Task: estimate the r2SCAN meta-GGA result for Li2HfCu (space group P4/nmm).
Answer: magnetization M 0.00 μ_B/atom

Q: What does r2SCAN+rVV10 give for Ba3In2O5I2 (space group I4/mmm)?
A: The magnetization M is 0.00 μ_B/atom.

Q: What does r2SCAN meta-GGA give for SnCs2F6 (space group P-3m1)?
A: The magnetization M is 0.00 μ_B/atom.

Q: What does r2SCAN meta-GGA give for LiSi11BO24 (space group P1)?
A: The magnetization M is 0.00 μ_B/atom.

Task: estimate the DFT (PBE) result for Ga2YSr (space group Pmmn).
Answer: magnetization M 0.00 μ_B/atom

Q: What does r2SCAN meta-GGA give for YBaS2 (space group R-3m)?
A: The magnetization M is 0.00 μ_B/atom.

Q: What does r2SCAN meta-GGA give for cubic Laves phase Al2Ho (remark: 4f moments left out)?
A: The magnetization M is 0.00 μ_B/atom.
As measured, it has a saturation moment per atom of 3.06 μB (single crystal, 4.2 K, magnetization).

Task: estimate the rev-vdW-DF2 result for Li2PbZn3Cl12 (space group P-31m).
Answer: magnetization M 0.00 μ_B/atom